First-principles data

- BaPd2PGe (P4mm): DFT (PBEsol) formation energy -0.72 eV per atom
- ordered Mg0.5Cd0.5Te (P3m1), shear strain of +3% between the [1-100] and [0001] directions: DFT (PBE) theoretical smallest direct gap 1.230 eV
- Hf2CN (Fd-3m): DFT (PBEsol) volume 11.8 Å³ per atom
- CuAu-I Ga0.5Al0.5As: PBE+D3(BJ) theoretical band gap 1.03 eV
- ordered Cd0.5Zn0.5Se0.5Te0.5 (R3m), +1.2% equibiaxial strain in (10-10): DFT (PBE) lowest optical phonon at the zone centre (negative if imaginary) -99.15 cm⁻¹
- AlB3N2As2 (R3m): LAK theoretical band gap 0.00 eV
- LiH2OCl (Cmcm), +1.5% equibiaxial strain in (100): DFT (PBE) longest distance from Li to its first shell of neighbours 2.087 Å, strain normal to the (100) plane -0.938 %
- LaTiFe4Si4 (lanthanum titanium iron silicide) (C2/m): DFT (PBE) (remark: doubtful) net magnetic moment 0.05 μB per atom
- PtTiS2Se2 (P2/m): PBE+D3(BJ) volume 19.8 Å³ per atom
- orthorhombic CaTiO3 (Pnma): DFT (PBE) theoretical band gap 2.41 eV [lab value: band gap 3.49 eV (perovskite, commercial sample)]
- GaAlO3 (Pm-3m), on the lattice of InAlO3: r2SCAN meta-GGA bulk modulus 166 GPa
- diamond-cubic Ge: r2SCAN meta-GGA (remark: without LO-TO splitting) highest zone-center phonon frequency 300 cm⁻¹ [lab value: highest zone-centre phonon 301 cm⁻¹ (Raman spectroscopy)]
- Sc2CaSi2O8 (P-3c1): MACE-MPA-0 (machine-learned potential) elastic constant C44 22.33 GPa
- Na2TiMoO6 (sodium titanium molybdenum oxide) (P4/mmm): r2SCAN meta-GGA formation energy -2.50 eV per atom
- Au (Fm-3m): revPBE volume 18.5 Å³ per atom [lab value: volume 16.96 Å³/atom (diffraction)]
- MnP-type PtSi, +1.5% equibiaxial strain in (001): DFT (PBE) density of states within about 0.2 eV of the Fermi level 0.241 states/eV per atom, energy relative to the unstrained cell 5.343 meV/atom, mean in-plane stress, positive in tension 3.640 GPa
- In3GaAl2P6 (indium gallium aluminum phosphide) (P3m1): DFT (PBEsol) mean electron effective mass 0.13 electron masses
- Al4As3Sb (Cm), +1% biaxial strain in the (010) plane, other dimensions held: DFT (PBE) mean distance to the nearest neighbour 2.522 Å, shortest distance from As to its first shell of neighbours 2.483 Å, longest distance from As to its first shell of neighbours 2.546 Å
- ZrSiO4 (F-43m): B3LYP theoretical smallest direct gap 6.647 eV
- TaNbC (tantalum niobium carbide) (Pm): DFT (PBEsol) (remark: doubtful: it includes the strain energy of another functional's geometry) formation energy -0.61 eV per atom
- ScTaO4 (P-4m2), at 2.5 GPa: DFT (PBEsol) volume 10.3 Å³ per atom
- Bi2SeTe2, sheet, -2% uniaxial strain in its plane, at right angles to a shortest lattice vector: DFT (PBE) (remark: doubtful) electron affinity 4.83 eV
- WTi3O8 (tungsten titanium oxide) (C2/m), -1% equibiaxial strain in (001): DFT (PBEsol) (remark: doubtful) energy relative to the unstrained cell 2.132 meV/atom, mean in-plane stress, positive in tension -2.818 GPa
- HfSi2N4 (Imma): DFT (PBEsol) theoretical band gap 0.49 eV